PBEsol+D3(BJ) predicts that Li2HgSiS2Se2 (space group C2, monoclinic) has a calculated smallest direct gap of 1.603 eV.

DD-RSH-CAM predicts that LuScSe2BrCl (space group Pmm2) (on the lattice of LuScS2BrCl) has a calculated smallest direct gap of 3.052 eV.

SOGGA predicts that YNbO4 (space group I41/amd, tetragonal) (keeping the YVO4 lattice) has a calculated smallest direct gap of 4.200 eV. When YNbO4 (C2/c) is measured, the optical gap is 4.4 eV (at an unstated temperature, from Tauc plots of transmittance, on a single crystal).

HSE06 predicts that HfO2 (space group Pmn21, orthorhombic) (shear strain of +3.38% between the [100] and [010] directions) has a calculated smallest direct gap of 5.771 eV. In experiments on unstrained HfO2 (monoclinic, P21/c), the smallest direct gap is 5.61 eV (powder, 300 K, diffuse reflectance).

CAM-B3LYP gives Mg3CdO4 (space group P-6m2, hexagonal) a calculated smallest direct gap of 6.250 eV.

GW (G0W0@HSE06) predicts that Al2BP3 (space group P3m1) has a calculated smallest direct gap of 2.457 eV.

HSE06 predicts that CoPS (space group Pmn21, orthorhombic) (+2% [100] uniaxial strain, lateral dimensions fixed) has a calculated smallest direct gap of 2.029 eV, an energy relative to the unstrained cell of 4.744 meV/atom and a uniaxial stress, positive in tension of 5.606 GPa.

r²SCAN gives MgZn3S4 (space group P3m1, trigonal) a calculated smallest direct gap of 2.864 eV. Experimentally, Zn0.75Mg0.25S (alloy, P63mc) has a band gap of 3.95 eV (film, 300 K, optical transmission).

HSE03 predicts that rock-salt ZnO (space group Fm-3m) has a calculated smallest direct gap of 3.619 eV. Experiment gives ZnO (P63mc) a band gap of 3.2 eV (300 K).

GLLB-SC predicts that 4H-ZnS (pressurized to 7.5 GPa) has a calculated smallest direct gap of 4.073 eV. Experimentally, ZnS (4H, P63mc) at ambient pressure has a band gap of 3.85 eV.

HSE06+D3(BJ) predicts that WMo3Se8 (space group P-6m2, hexagonal) (uniaxial strain ε = +0.75% along [11-20]) has a calculated smallest direct gap of 1.860 eV, an energy relative to the unstrained cell of 0.698 meV/atom and a uniaxial stress, positive in tension of 1.556 GPa.

r2SCAN-L predicts that Ba2TiPtO6 (space group Fm-3m) (on the lattice of Ba2ZrPtO6) has a calculated smallest direct gap of 0.781 eV.

HSE06 gives NaAg2InCl6 (space group R3, rhombohedral) (-1.5% isotropic strain within the (0001) plane) a calculated smallest direct gap of 3.343 eV.

r2SCANh gives marcasite-type FeSe2 (space group Pnnm, orthorhombic) (+3% (010) biaxial strain, out-of-plane dimension fixed) a calculated smallest direct gap of 1.952 eV.

r²SCAN predicts that SnZrCl6 (space group R-3, rhombohedral) (uniaxial strain ε = +1.6% along [0001]) has a calculated smallest direct gap of 2.635 eV.

HSE06 gives BiInO3 (space group Pna21, orthorhombic) (-1.2% isotropic strain within the (001) plane) a calculated smallest direct gap of 4.330 eV.